Simulation summary

When monoclinic CdSSe2Zn2(010) surface (Cm) (film 4.1 angstroms in thickness) is calculated with HSE06+D3(BJ), the computed band gap is 3.29 eV.
Measurements on In0.5Ga0.5N (alloy, wurtzite, P63mc) find a band gap of 1.75 eV (film, 295 K, optical absorption). When orthorhombic ordered In0.5Ga0.5N (Pmc2_1) is calculated with DFT (LDA), the computed band gap is 0.56 eV.
When tetragonal ClOY(101) surface (P4/nmm) (film 13.2 angstroms in thickness) is calculated with HSE06@PBE, the computed band gap is 5.73 eV.
When a slab model of the (110) surface of CdTe (approximately 9 Å thick) is calculated with DFT-PBEsol, the computed band gap is 1.32 eV.
In experiments on Al2GaN3 (alloy, P63mc), the band gap is 4.87 eV (film, optical transmittance and reflectance). We ran DFT-PBEsol on orthorhombic Al2GaN3 (Cmc2_1) and found that its computed band gap is 3.20 eV.
We ran HSE06@PBE on SbAsNb2O8 (Pm) and found that its computed band gap is 3.78 eV.
Experiment gives bulk SiC (4H, P63mc) a band gap of 3.26 eV (indirect). We ran DFT (r2SCAN) on the (11-20) surface of SiC (R-3m) (13.9 Å film) and found that its computed band gap is 0.00 eV.
When monoclinic ordered SnS1.5Se0.5 (P2_1/m) is calculated with hybrid DFT (HSE06), the computed band gap is 1.55 eV.
When the (110) surface of Ge2N2O (Cmc21) (19.7 Å film) is calculated with vdW-DF-cx, the computed band gap is 2.06 eV.
We ran PBEsol+D3(BJ) on tetragonal CuO2Sn (P4mm) and found that its computed band gap is 0.00 eV.
When bulk CaMnO3 (Pnma) is measured, the optical gap is 1.55 eV (at room temperature, from the onset of optical conductivity). When orthorhombic CaMnO3(100) surface (Pnma) (film 8.0 angstroms in thickness) is calculated with DFT (LDA) (remark: not the ground state; doubtful: the gap is so narrow that the bands may be crossed or inverted), the computed band gap is 0.12 eV.
When bulk CuSe2 (Pa-3) is measured, the band gap is 0 eV (a metal, no gap). When the (010) face of petříčekite (CuSe2) (film 12.2 angstroms in thickness) is calculated with DFT-PBEsol, the computed band gap is 0.00 eV.
We ran DFT-PBEsol on orthorhombic NiPt5Si3 (Amm2) and found that its computed band gap is 0.00 eV.
When trigonal ordered In0.75Al0.25N(11-20) surface (P3m1) (film 3.4 angstroms in thickness) is calculated with HSE06@PBE, the computed band gap is 2.30 eV.
When the (010) surface of Na3Ag2F5 (Immm) (4.9 Å film) is calculated with HSE06@PBE, the computed band gap is 3.57 eV.
We ran HSE06@PBE on an atomically thin sheet of monoclinic BiSbSeTe2 (P2_1/m) (N = 2 layers) and found that its computed band gap is 0.76 eV.
Experiment gives bulk GeO2 (hexagonal, quartz type, P3121) a band gap of 6.6 eV. When the (0001) surface of α-quartz GeO2 (P3221) (11.4 Å film) is calculated with DFT-PBE, the computed band gap is 3.59 eV.
Experiment gives bulk SiO2 (quartz, P3121) a band gap of 9.0 eV (approximate). When the (001) surface of alpha-cristobalite SiO2 (P41212) (8.8 Å film) is calculated with hybrid DFT (HSE06), the computed band gap is 5.39 eV.
When rhombohedral AlLuO3 (R3c) is calculated with PBE0, the computed band gap is 7.47 eV.
We ran hybrid DFT (HSE06) on an atomically thin sheet of hexagonal SeTeW (P6_3mc) (1L) and found that its computed band gap is 1.94 eV.
When rhombohedral C2TaV(11-20) surface (R-3m) (film 7.7 angstroms in thickness) is calculated with DFT-PBE, the computed band gap is 0.00 eV.
When monoclinic LiSbSe2(010) surface (P2_1/m) (film 14.4 angstroms in thickness) is calculated with HSE06@PBE, the computed band gap is 0.66 eV.
When a sheet of GeSb2Se4 (R3m) (1 layer) is calculated with r2SCAN+rVV10, the computed band gap is 0.27 eV.
We ran DFT (r2SCAN) on monoclinic SnTe8Ti2Zr (P2/m) and found that its computed band gap is 0.00 eV.